DFT results

* TaWMoP3 in P-6: PET-OMAD-S (machine-learned potential) volume 14.6 Å³ per atom
* ordered Ga0.5Al0.5Sb in P-4m2: DFT (PBE) volume 30.4 Å³ per atom
* HgZnSSe in P3m1, -3% biaxial strain in the (0001) plane: DFT (PBE) volume 24.2 Å³ per atom
* Pb3ZrSn2O9 in Amm2: DFT (PBEsol) volume 14.0 Å³ per atom
* BaHf3O6 in R32: SevenNet-l3i5 (machine-learned potential) (remark: doubtful: it relaxed to a cell whose proportions differ from the given one's by over 8%) volume 13.9 Å³ per atom
* CoAg2Cu in R3m: DFT (PBE) volume 14.8 Å³ per atom
* marcasite FeTe2: DFT (PBE) volume 21.2 Å³ per atom [measured: volume = 21.44 Å³/atom (diffraction)]
* Zr4In2CN in P-3m1: DFT (PBEsol) volume 17.5 Å³ per atom
* YScO3 in R3c: SevenNet-0 (machine-learned potential) volume 13.3 Å³ per atom
* HfSnSe4 in P4/mmm, at 4 GPa: DFT (PBE) volume 23.8 Å³ per atom
* RuIr2 in Amm2: MS2 volume 13.8 Å³ per atom
* ordered W0.5Mo0.5S2 in P-6m2: DFT-LDA volume 17.0 Å³ per atom